NH4HPO3F (P-1): calculated and measured properties

Volume
- lab: 9.12 Å³/atom (diffraction)
- calculated, r2SCAN+rVV10: 8.61 Å³/atom